Computed values

Compound  Symmetry  System  Method  Remark  Result  lab value
LaAu4Sb  F-43m, No. 216  -  DFT-HSE06  doubtful: the average over energy may be far from the value at the Fermi level itself, and can even change the other way  density of states within about 0.2 eV of the Fermi level 0.211 states/eV per atom  -
CaScAg2Pb2  P-3m1, No. 164  -  PET-OMat-S (machine-learned potential)  -  shear modulus (Hill average) 19.95 GPa; Young's modulus (Hill average) 52.36 GPa; elastic constant C11 100.9 GPa; elastic constant C12 43.45 GPa; elastic constant C13 28.81 GPa; elastic constant C33 49.07 GPa  -
K2SnNbO6  Fm-3m, No. 225  -  DFT-PBEsol  -  Poisson's ratio (Hill average) 0.262; longitudinal speed of sound in a polycrystal 7.526 km/s; transverse speed of sound in a polycrystal 4.276 km/s; elastic Debye temperature 599.3 K  -
ScCo2Pb  Fm-3m, No. 225  -  PBEsol+DMFT  -  largest lasting moment of a d shell in the paramagnet 0.512 μB; largest instantaneous moment of a d shell 1.431 μB; mass enhancement of the quasiparticles 2.092  -
Ca4YScSe6  C2/m, No. 12  -  DFT-PBEsol  -  density of states within about 0.4 eV of the Fermi level 0.357 states/eV per atom  -
LaYNb2O8  I-4, No. 82  -  r²SCAN+D3(BJ)-ATM  -  volume 13.2 Å³ per atom  -
PtAlSi  F-43m  -  DFT-r2SCAN  -  volume 16.2 Å³ per atom  -
CaCu2Sn2  C2/m  -  PET-MAD-S 1.6 (machine-learned potential)  without LO-TO splitting  highest zone-center phonon 218 cm⁻¹  -
TeS2  C2  at 2 GPa  PBEsol on HSE06 bands + spin-orbit coupling  -  electron mobility at 300 K (mean over directions) 37.24 cm²/(V s); hole mobility at 300 K (mean over directions) 113.9 cm²/(V s)  -
Li2BaCaP2  P-3m1, No. 164  -  MS1  -  electron effective mass 0.51 electron masses  -
Cs2TiBr5I  I4mm, No. 107  (110) plane strained biaxially by +1%  DFT-r2SCAN  -  static dielectric constant 7.5  -
Cs2Sn2Cl5I  Amm2  -1% biaxial strain in the (001) plane  DFT-PBEsol  -  volume 35.2 Å³ per atom  -
K2CoF2Br2  C2/m, No. 12  (001) plane strained biaxially by -1%  DFT-PBEsol  doubtful: the cell isn't fully relaxed  lowest optical phonon at the zone centre (negative if imaginary) -46.24 cm⁻¹  -
CdSn3Te4  P4/mmm, No. 123  -  AM05  -  volume 30.2 Å³ per atom  -
In2Al5Sb4As3  R3m  at 1 GPa  DFT-PBEsol  -  lowest optical phonon at the zone centre (negative if imaginary) 25.93 cm⁻¹  -
cubic boron nitride  -  (111) plane strained biaxially by +0.5%  DFT-PBEsol  without LO-TO splitting  highest zone-center phonon 1046 cm⁻¹  unstrained BN (zinc blende (cubic), F-43m): highest zone-centre phonon = 1056 cm⁻¹ (Raman scattering)
Gd2Si2O7  C2/m  +1.5% biaxial strain in the (100) plane  PBEsol+U  -  magnetic moment 1.27 μB per atom  -
Ti10CdIn  C2/m, No. 12  -3% [100] uniaxial strain  DFT-HSE06  without LO-TO splitting  highest zone-center phonon 287 cm⁻¹  -
ZrPb2S5Se  P3m1, No. 156  -  r²SCAN+rVV10  doubtful: the gap is so narrow that the bands may be inverted  hole mass (harmonic mean over directions) 0.593 m_e  -
W2SeO5  I4/mmm, No. 139  -  PET-OMAD-S (machine-learned potential)  -  shear modulus (Hill average) 95.84 GPa; Young's modulus (Hill average) 247.2 GPa; highest zone-centre vibration of the computed cell 887.0 cm⁻¹; Poisson's ratio (Hill average) 0.290; longitudinal speed of sound in a polycrystal 6.819 km/s; transverse speed of sound in a polycrystal 3.710 km/s  -
Y2CuSn  P4/mmm  on the lattice of Y2AgSn  revTPSS  -  computed band gap 0.00 eV  -
Hf2WS3Se3  P3m1  -  rVV10  -  formation energy -1.04 eV per atom  -
Cs2AsCl5  I4mm, No. 107  -  vdW-DF-cx  -  formation energy -1.55 eV per atom  -
ordered BaSe0.25Te0.75  Pmmm, No. 47  at a pressure of 1.5 GPa  DFT-PBEsol  -  volume 38.6 Å³ per atom  -
Ti2WRh  P4/mmm, No. 123  -  DFT-r2SCAN  -  resistivity from phonons at 300 K (in the basal plane) 13.69 μΩ cm; resistivity from phonons at 300 K (along c) 18.23 μΩ cm; electron-phonon coupling constant λ 0.333; electrons' mean free path at 300 K 8.289 nm  -
V4Rh4ZnIn3  I4mm  -  DFT-r2SCAN  -  highest zone-centre vibration of the computed cell 321.4 cm⁻¹  -
BiRhI6  C2, No. 5  -  optB88-vdW  -  computed band gap 1.02 eV  -
WMoRh2  I4/mmm  -  DFT-PBEsol  -  lowest optical phonon at the zone centre (negative if imaginary) 142.2 cm⁻¹; resistivity from phonons at 300 K (in the basal plane) 6.627 μΩ cm; resistivity from phonons at 300 K (along c) 6.546 μΩ cm; electron-phonon coupling constant λ 0.323; electrons' mean free path at 300 K 13.63 nm  -
Fr3YF6  I4/m  -  BEEF-vdW  doubtful  hole mass (harmonic mean over directions) 6.080 m_e  -
SrMg4SO4  C2/m, No. 12  -  DFT-PBEsol  -  mean electronic relative permittivity 4.008; long-wavelength refractive index (mean over directions) 2.002  -
MgCdZn2Se4  Amm2, No. 38  -  DFT-r2SCAN  -  hole mass (harmonic mean over directions) 0.341 m_e  -
ordered Mo0.5W0.5O3  Pma2, No. 28  -  DFT-HSE06  -  density 5.583 g/cm³; mean distance to the nearest neighbour 1.766 Å; lattice constant a 7.355 Å; lattice constant b 7.710 Å; lattice constant c 3.942 Å; mean distance from W to its 6 nearest neighbours 1.937 Å  -